Calculations on Cd$_{2}$SSe (No. 156) with PBE+D3(BJ) (remark: without LO-TO splitting) yield a highest phonon wavenumber at q = 0 (without LO–TO splitting) of 303 cm-1.
Calculations on Ga3P2As (P3m1) with LDA yield a volume per atom of 20.4 A^3/atom.
Calculations on Hf$_{2}$ZrSe$_{6}$ (No. 162) (under 1.5 GPa pressure) with r²SCAN+rVV10 yield a volume per atom of 24.3 A^3/atom.
With CHGNet 0.3.0 (machine-learned potential), we obtain for C16 Zr$_{2}$Ni (No. 140) ((100) in-plane biaxial strain of +1.5%) a volume per atom of 18.7 A^3/atom. In experiments on unstrained Zr2Ni (I4/mcm), the volume is 18.32 Å³/atom (diffraction).
Calculations on Mo3P (I-42m) (-2.25% uniaxial strain along [001], other dimensions held) with PBE yield a density of states within about 0.4 eV of the Fermi energy of 0.652 states/eV per atom.
Calculations on perovskite ScCrO$_{3}$ with PBE+U yield a maximum site-projected spin moment of 2.910 μB. Experiment gives it an ordered moment of 2.7 μB (for Cr, at 1.5 K, by neutron diffraction, on a powder).
With MACE-MPA-0 (machine-learned potential), we obtain for Heusler TiCo2Sn (Fm-3m) a G$_{VRH}$ of 51.07 GPa, an E$_{Hill}$ of 138.9 GPa, an elastic stiffness coefficient c$_{11}$ of 192.7 GPa, an elastic stiffness coefficient c$_{12}$ of 151.9 GPa, an elastic stiffness coefficient c$_{44}$ of 92.78 GPa and a Poisson's ratio (Voigt–Reuss–Hill average) of 0.360.
With r2SCAN, we obtain for wurtzite CdSe (P63mc) a minimum optical phonon frequency ω$_{min}$ at the Γ point (imaginary modes negative) of 33.97 cm-1.
With PBE+U, we obtain for Ca$_{5}$EuAg$_{3}$Si$_{5}$ (No. 8) an a-axis length of 10.92 angstrom, a b lattice parameter of 4.536 angstrom, a lattice constant c of 14.31 angstrom and a β angle of the conventional unit cell of 110.5 degrees.
Calculations on CaTiO$_{3}$ (No. 99) (same cell size and shape as PbTiO$_{3}$) with HSE06 yield a calculated minimum direct energy gap of 4.488 eV. Experimentally, unstrained CaTiO3 (orthorhombic perovskite, Pnma) has a smallest direct gap of 3.5 eV (Gamma-Gamma, approximate).
With CHGNet 0.3.0 (machine-learned potential), we obtain for Sr$_{2}$MnSnO$_{6}$ (No. 123) (remark: not the ground state) an elastic stiffness coefficient c$_{44}$ of 59.20 GPa, a Poisson's ratio (Voigt–Reuss–Hill average) of 0.282, an isotropic aggregate V$_{P}$ of 6.033 km s⁻¹, a transverse elastic wave velocity in the polycrystal of 3.326 km s⁻¹ and a Debye temperature Θ$_{D}$ from the average sound velocity of 470.5 K.
With MACE-MPA-0 (machine-learned potential), we obtain for Mg2YPO6 (Cc) a minimum optical phonon frequency ω$_{min}$ at the Γ point (imaginary modes negative) of 92.47 cm-1.
With GW (G0W0@PBEsol), we obtain for AlB3N4 (P-6m2) a calculated minimum direct energy gap of 4.399 eV.
With SCAN, we obtain for a sheet of SnCl2 (on the lattice of PbCl2) an electron affinity of 4.40 eV.
With PBEsol, we obtain for ScNbSi2 (Pmn21) a maximum distance from Si to its first-shell neighbors of 2.930 angstrom.
With PBE, we obtain for α-Sn a mass per unit volume of 5.348 g/cm3, an average nearest-neighbor distance ⟨d$_{NN}$⟩ of 2.882 angstrom, an a-axis length of 6.656 angstrom and a mean distance d$_{avg}$ of the 4 nearest atoms from the Sn site of 2.882 angstrom. When it is measured, the density is 5.77 g/cm³ (α (gray tin, diamond cubic)) and a = 6.489 Å (alpha).
Calculations on Cu$_{6}$FeGeS$_{8}$ (No. 216) (-2.4% biaxial strain in (001), no Poisson relaxation) with PBEsol yield a net magnetic moment μ of 0.15 Bohr magnetons per atom.
With PBE, we obtain for LuCr4Si8 (I4/mmm) a net magnetic moment μ of 0.00 Bohr magnetons per atom.
With PET-OMat-S (machine-learned potential), we obtain for stumpflite (PtSb) a volume per atom of 21.4 A^3/atom. Experiment gives PtSb (P63/mmc) a volume of 20.10 Å³/atom (diffraction).
Calculations on Hf$_{2}$GeO$_{6}$ (No. 164) (same cell size and shape as Hf$_{2}$ZrO$_{6}$) with r2SCAN yield an average electron effective mass of 0.77 m0.
Calculations on La$_{2}$ScFeO$_{6}$ (No. 148) with PET-OMat-S (machine-learned potential) yield a minimum optical phonon frequency ω$_{min}$ at the Γ point (imaginary modes negative) of 33.29 cm-1.
With r2SCAN, we obtain for SrMgSi (P4/nmm) (remark: without LO-TO splitting) a highest phonon wavenumber at q = 0 (without LO–TO splitting) of 306 cm-1.
With SevenNet-0 (machine-learned potential), we obtain for ZrTaC (No. 160) an elastic stiffness coefficient c$_{44}$ of 32.30 GPa, a Poisson's ratio (Voigt–Reuss–Hill average) of 0.376, an isotropic aggregate V$_{P}$ of 5.082 km s⁻¹, a transverse elastic wave velocity in the polycrystal of 2.264 km s⁻¹ and a Debye temperature Θ$_{D}$ from the average sound velocity of 305.5 K.
With LDA+U, we obtain for PbMnI4 (R-3m) (+1% biaxial strain in the (0001) plane, other dimensions held) a maximum site-projected spin moment of 4.556 μB.
With PBE+D3(BJ), we obtain for PbFCl-type SrFBr a volume per atom of 22.0 A^3/atom.
With LDA, we obtain for SnSi$_{3}$C$_{4}$ (No. 215) (under uniaxial strain of -3.6% in the [111] direction) a static relative permittivity of 11.4.
Calculations on ilmenite CdSnO$_{3}$ (No. 148) with MACE-MPA-0 (machine-learned potential) yield a ΔE relative to R3m of -233.0 meV atom⁻¹.
With PBEsol, we obtain for Sn3Si5 (Cmm2) (+2% uniaxial strain along [100], other dimensions held) an E$_{strained}$ − E$_{unstrained}$ of 3.475 meV atom⁻¹ and a uniaxial stress (+ tensile, − compressive) of 2.353 GPa.
With PBEsol, we obtain for Rb2SeBr6 (Fm-3m) (on the lattice of K2SeBr6) a calculated bandgap energy of 1.48 eV.
With PBE, we obtain for Mn$_{3}$Pt$_{3}$Ni$_{2}$ (No. 99) (remark: not the ground state) a calculated bandgap energy of 0.00 eV.
With AM05, we obtain for MnTe (No. 194) ((0001) in-plane biaxial strain of +2%) (remark: doubtful) a density of states within about 0.2 eV of the Fermi energy of 0.376 states/eV per atom.
With LDA, we obtain for PdNi$_{2}$Si$_{3}$ (No. 99) (under uniaxial strain of -2% in the [100] direction) a volume per atom of 12.0 A^3/atom.